Computed values

compound, symmetry, case, functional, result, lab value
Li2CaBr4, C2/m, -, HSE06 hybrid DFT, a-axis lattice constant 13.87 Å; unit-cell parameter b 4.312 Å; cell parameter along the c axis 7.089 Å, -
Ti3Ru4Al, Pmmm, "Pt substituting for Ru (next to 4 Al and 4 Ti), 1 in 16", r2SCAN meta-GGA, a-axis lattice constant 3.057 Å; unit-cell parameter b 4.294 Å; cell parameter along the c axis 8.641 Å; mean dopant-site bond length (CN = 8) 2.663 Å; volume change per atom 0.416 %, -
orthorhombic La2RuNi3As4, C222, -, r2SCAN meta-GGA, a-axis lattice constant 5.985 Å; unit-cell parameter b 5.987 Å; cell parameter along the c axis 9.677 Å, -
filled skutterudite LaRu4As12, Im-3, -, r2SCAN meta-GGA, a-axis lattice constant 8.545 Å, a = 8.508 Å
CuAlSSe, I212121, "Ge substituting for Al, 1 in 8", r2SCAN meta-GGA, a-axis lattice constant 5.457 Å; unit-cell parameter b 5.462 Å; cell parameter along the c axis 10.83 Å; mean dopant-site bond length (CN = 4) 2.485 Å; volume change per atom 1.280 %, -
tetragonal La14AlSn, P4/mmm, -, r2SCAN meta-GGA, a-axis lattice constant 7.198 Å; cell parameter along the c axis 10.55 Å, -
pyrite-type SnO2, Pa-3, "point defect P_O, 1 of 16 replaced", r2SCAN meta-GGA, a-axis lattice constant 5.240 Å; mean dopant-site bond length (CN = 3) 2.169 Å; volume change per atom 8.228 %, -
Sr5Au2Ag, Fmmm, -, r2SCAN meta-GGA, a-axis lattice constant 11.83 Å; unit-cell parameter b 11.87 Å; cell parameter along the c axis 15.67 Å, -
monoclinic Zn2HfO4, C2/m, -, r2SCAN meta-GGA, a-axis lattice constant 11.03 Å; unit-cell parameter b 3.248 Å; cell parameter along the c axis 5.210 Å, -
chalcopyrite AgAlTe2, -, "point defect Ti_Al, 1 of 8 replaced", r2SCAN meta-GGA, a-axis lattice constant 6.390 Å; cell parameter along the c axis 12.13 Å; mean dopant-site bond length (CN = 4) 2.693 Å; volume change per atom 0.571 %, -
Cd3S2Te, Imm2, -, HSE06 hybrid DFT, a-axis lattice constant 4.321 Å; unit-cell parameter b 12.97 Å; cell parameter along the c axis 6.088 Å; crystal density 5.149 g/cm3; mean nearest-neighbor separation 2.595 Å; minimum nearest-neighbour distance 2.553 Å, -
monoclinic La2RhFeSi4, Pm, -, r2SCAN meta-GGA, a-axis lattice constant 4.215 Å; unit-cell parameter b 4.073 Å; cell parameter along the c axis 8.874 Å; crystal density 6.159 g/cm3; mean nearest-neighbor separation 2.551 Å; mean Rh–neighbor distance (4 nearest neighbors) 2.352 Å, -
Mn5Si3-type Y5Si3, -, "point defect Al_Si, 1 of 12 replaced", r2SCAN meta-GGA, a-axis lattice constant 8.477 Å; cell parameter along the c axis 6.425 Å; mean dopant-site bond length (CN = 11) 3.234 Å; volume change per atom 0.953 %, -
tetragonal HfMoO4, I41/amd, -, r2SCAN meta-GGA, a-axis lattice constant 4.994 Å; cell parameter along the c axis 9.993 Å, -
tetragonal Cu2InGaTe4, I-42m, -, r2SCAN meta-GGA, a-axis lattice constant 6.144 Å; cell parameter along the c axis 12.20 Å, -
SrAlNbO5, C2/c, "Zn substituting for Al, 1 in 4", r2SCAN meta-GGA, a-axis lattice constant 6.905 Å; unit-cell parameter b 9.198 Å; cell parameter along the c axis 7.489 Å; mean dopant-site bond length (CN = 4) 1.921 Å; volume change per atom 1.655 %, -
orthorhombic Cs2CdS2, Ibam, "point defect Cu_Cd, 1 of 6 replaced", HSE06 hybrid DFT, a-axis lattice constant 7.389 Å; unit-cell parameter b 13.99 Å; cell parameter along the c axis 6.771 Å; mean dopant-site bond length (CN = 4) 2.389 Å; volume change per atom -1.370 %, -
Ag2FeSnS4, Fmm2, "Al substituting for Sn, 1 in 4", DFT (PBEsol), a-axis lattice constant 7.694 Å; unit-cell parameter b 7.684 Å; cell parameter along the c axis 11.61 Å; mean dopant-site bond length (CN = 4) 2.281 Å; volume change per atom -1.675 %, -
tetragonal LaScTiIr2, I-4m2, -, r2SCAN meta-GGA, a-axis lattice constant 4.291 Å; cell parameter along the c axis 11.40 Å, -
orthorhombic Ca2SnS4, Ama2, -, HSE06 hybrid DFT, a-axis lattice constant 9.740 Å; unit-cell parameter b 10.17 Å; cell parameter along the c axis 7.002 Å, -
rhombohedral CuF3, R-3c, "point defect Au_Cu, 1 of 8 replaced", r2SCAN meta-GGA, a-axis lattice constant 4.994 Å; cell parameter along the c axis 13.24 Å; mean dopant-site bond length (CN = 6) 1.933 Å; volume change per atom 1.066 %, -
monoclinic Ti4Pt4Ge3Si, Cm, -, r2SCAN meta-GGA, a-axis lattice constant 13.90 Å; unit-cell parameter b 4.190 Å; cell parameter along the c axis 7.261 Å, -
tetragonal IrCo3Ag3Cu, P-4m2, "point defect Rh_Ir, 1 of 4 replaced", DFT (PBEsol), a-axis lattice constant 3.847 Å; cell parameter along the c axis 7.234 Å; mean dopant-site bond length (CN = 12) 2.725 Å; volume change per atom -0.116 %, -
tetragonal NbFeNiGa, I-4m2, "point defect Zn_Fe, 1 of 8 replaced", DFT (PBEsol), a-axis lattice constant 3.884 Å; cell parameter along the c axis 6.833 Å; mean dopant-site bond length (CN = 12) 2.681 Å; volume change per atom 1.212 %, -